In3 S3 Se1 (I4̄3m, cubic) by DFT (r2SCAN) => volume 23 Å³/atom
Lu5Co3 (P4/ncc) by DFT (PBEsol) => volume 19 Å³/atom
O6 Sr3 W1 (I4₁/a, tetragonal) by r2SCAN+U => volume 14 Å³/atom
Al2 S2 Se1 (R3m, rhombohedral) by HSE06+D3 => volume 20 Å³/atom
Gd2 O2 Te1 (I4/mmm, tetragonal) by DFT (r2SCAN) => volume 20 Å³/atom; vs expt.: volume = 19.67 Å³/atom (diffraction)
Ag2InAlTe4 (Pc) by DFT (r2SCAN) => volume 32 Å³/atom
Be1 C2 Si2 (R3m, rhombohedral) by DFT (r2SCAN) => volume 12 Å³/atom
S8 Sb1 Sc3 Zn2 (R3̄m, rhombohedral) by hybrid DFT (HSE06) => volume 21 Å³/atom